DFT results

Crystal	Symmetry	System	Theory	Theoretical band gap [eV]	experimental value
ZrSiC2	P63mc	-	rSCAN	0.93	-
germanium disulfide-II	-	-	B3PW91	3.62	GeS2 (amorphous, glass): optical gap = 3.2 eV (approximate)
VSn3S8	R-3m	-	r2SCAN	0.00	-
lithium thiophosphate	I-42m	+2% strain along [110], no Poisson relaxation	HSE06@PBE	3.99	-
ordered Ge1.5Sn1.5N4	Pm	-	PBE0@PBE	2.67	-
titanium dioxide	Fd-3m	(110) plane strained biaxially by -2.25%	GLLB-SC	5.77	unstrained TiO2 (anatase, I41/amd): band gap = 3.2 eV
La2Co3Cu3	Pmmm	(001) plane strained biaxially by +1.2%	LDA	0.00	-
HfSi2O6	C2	-	HSE03	6.43	-
Ca2BiTaO6	I4/m	2 GPa	HSE06@PBE	3.57	-
chalcopyrite beryllium silicon nitride	I-42d	-	mBJ	5.10	-
Mg5ZnS6	C2/m	ε_[100] = -2%, uniaxial	GLLB-SC	3.32	-
SnGe2Te3	Cm	-	LDA	0.32	-
BaPbTiSnO6	Imm2	-	HSEsol	3.64	-
SrSn2As2	R-3m	(0001) plane strained biaxially by +1.6%	WC	0.00	-
Sb2STe2	Cm	-	revTPSS	0.27	-
GeSi2O6	C2	-	LDA	4.71	-